DFT results

Mn3V2O8 (Cmce) by r²SCAN+U+rVV10 -> density 4.29 g/cm³, energy above competing phases -19 meV/atom
Sr$_{2}$Fe$_{2}$O$_{5}$ (Fmmm) by hybrid DFT (HSE06) -> largest atomic moment 3.92 μB, magnetisation 0.00 T, lead of parallel spins over the best other order -170 meV per magnetic atom [observed: Sr2Fe2O5 (Pnma): ordered moment 4.5 μB (for Fe, 77 K)]
V$_{3}$GeC (Cmcm), point defect $\mathrm{Va_{C}}^{0}$, μ_C at the C-rich limit by DFT (r2SCAN) -> formation energy 1.9 eV
La$_{5}$IrSe$_{4}$ (I4/mmm), (001) surface plane by DFT (r2SCAN) -> surface energy 0.5 J/m2
Ge4Te3Se (R3m), (11-20) surface by r²SCAN+rVV10 -> surface energy 0.4 J/m2
distorted-rutile NbO$_{2}$ (I4$_{1}$/a) by hybrid DFT (HSE06) -> volume 12 Å³/atom [observed: volume 11.72 Å³/atom (diffraction)]
Ba$_{8}$Mn$_{8}$O$_{21}$ (Pm) by r²SCAN+U -> density 5.91 g/cm³, energy above competing phases -1 meV/atom
orthorhombic Na2HoMoO4(PO4) (Ibca) by DFT (r2SCAN) (remark: 4f moments left out) -> magnetic moment 0.0 μB/atom
La$_{3}$BiO$_{7}$ (Cmcm), point defect $\mathrm{Va_{O}}$ by the study of a defect (r²SCAN, against HSE06's band edges) -> defect's formation energy in mid-gap, under the growth that favours it 0.53 eV
InGaO3 (Ibca) by DFT (r2SCAN) -> bulk modulus 187 GPa
MoPd (Pmma), (011) surface by DFT (r2SCAN) -> surface energy 2.4 J/m2
ordered CdTe$_{0.25}$Se$_{0.75}$ (I-42m) by hybrid DFT (HSE06) -> calculated band gap 1.4 eV
LiPbI$_{3}$ (R-3) by r²SCAN+rVV10 -> formation energy -1.0 eV/atom
MnSn$_{2}$Se$_{4}$ (R-3m) by r²SCAN+rVV10 -> volume 24 Å³/atom
AlTaO$_{4}$ (I4$_{1}$md) by DFT (r2SCAN) -> formation energy -3.2 eV/atom
Hf$_{3}$Pt$_{3}$Zn$_{2}$ (P6$_{3}$/mcm) by DFT (r2SCAN) -> density 14.88 g/cm³, energy above competing phases 64 meV/atom, cohesive energy 5.83 eV/atom, states at Fermi level 0.62 per eV per atom